First-principles data

formula  symmetry  case  method  volume [Å³/atom]  experimental value
Zr₂PtSiGe  I4/m, no. 87  -  PET-OMat-S (machine-learned potential)  17.5  -
Mn (manganese)  P6₃/mmc, no. 194  at 10 gigapascals  r2SCAN  10.1  Mn (I-43m) at ambient pressure: volume = 12.21 Å³/atom (298 K, diffraction)